DFT results

According to r2SCAN-D4/SMD//B3LYP-D4, ethylenediamine-assisted hydrolysis of the Si–N bond in the silicon nitride cluster model Si(NH₂)₃-NHSiH₃ in aqueous solution (3 further explicit waters, etchant at 1 mol/L, associative path) (remark: this method missed its lab check) has a Gibbs energy of the third intermediate relative to the separated reactants (adduct, 25 °C) of -10.2 kJ/mol, a Gibbs energy of the fourth transition state relative to the separated reactants (H transfer, 25 °C) of 44.4 kJ/mol, a Gibbs energy of the fourth intermediate relative to the separated reactants (adduct, 25 °C) of 41.0 kJ/mol, a Gibbs energy of the fifth intermediate relative to the separated reactants (adduct, 25 °C) of 18.7 kJ/mol, a Gibbs energy of the sixth transition state relative to the separated reactants (Si-N breaks, 25 °C) of 29.3 kJ/mol and a Gibbs energy of the product complex relative to the separated reactants (25 °C) of -20.4 kJ/mol.
At the harmonic transition-state theory on r2SCAN+rVV10//rev-vdW-DF2 level, the reaction CH3C(CH2)CH2* → tmm* + H* on N-terminated ε-TaN(10-11) (tmm: trimethylenemethane) (remark: the same calculation in rev-vdW-DF2 missed its lab check on barriers) shows a log10 of the forward rate constant in s⁻¹ (200 °C) of 6.9, a log10 of the forward rate constant in s⁻¹ (300 °C) of 8.0, a log10 of the forward rate constant in s⁻¹ (400 °C) of 8.8 and a log10 of the backward rate constant in s⁻¹ (300 °C, per site at unit coverages) of -0.5.
According to rev-vdW-DF2 with HSE06 band edges, a Pt-on-Si substitution in alpha-trisilicon tetranitride in P31c, #159 (on the 6c site with 4 N neighbours at a mean 1.74 Å, with the pure elements as reservoirs) (remark: not checked against measurements) has a formation energy with Fermi level in mid gap of 7.74 eV and a most stable charge with Fermi level in mid gap of -1 e.
At the r2SCAN level, a Ga atom (bonded to 4 O at 1.83 to 1.89 Å) in a-Ga-Zn-O (cation ratio Ga:Zn = 2:1) (defect-free, quenched sample 2) (remark: such values missed their lab check; a learned potential made the glass) shows a quadrupole coupling C_Q of ⁷¹Ga of -13.8 MHz and a field-gradient asymmetry η of 0.38.
At the r2SCAN level, interstitial Cl in Cu in Fm-3m (most stable site, Cl next to 6 Cu) (remark: rough, from a coarse k-mesh) shows a relaxation volume of 27.6 Å³.
According to ωB97X-D3(BJ), the activated complex through which B(CH₃)₃ and Zn(C₂H₅)₂ exchange ligands in the gas phase to form B(CH₂CH₃)(CH₃)₂ and Zn(C₂H₅)(CH₃) (singlet path, step 1 of 2) has a Zn-C distance (bond that the reaction forms) of 2.53 Å and a Zn-C Mayer bond order (bond that the reaction forms) of 0.11.
According to optB88-vdW//rev-vdW-DF2, Pt(CH2CHCH2)2 adsorbed on Si-terminated PtSi(011) (axes b < a < c) (remark: the same calculation in rev-vdW-DF2 missed its lab check on binding energies) has a harmonic free energy of adsorption at 10 Pa (200 °C) of -2.53 eV, a harmonic free energy of adsorption at 10 Pa (300 °C) of -2.25 eV and a harmonic free energy of adsorption at 10 Pa (400 °C) of -1.97 eV.
As measured, Li2Pd (P6/mmm) has a = 4.231, c = 2.733 Å (powder X-ray diffraction). At the PBEsol level, Li₂Pd in P6/mmm, #191 (remark: the lattice has imaginary phonons at 295 K in one or more functionals) shows a lattice constant a of 4.1987 Å and a lattice constant c of 2.6661 Å.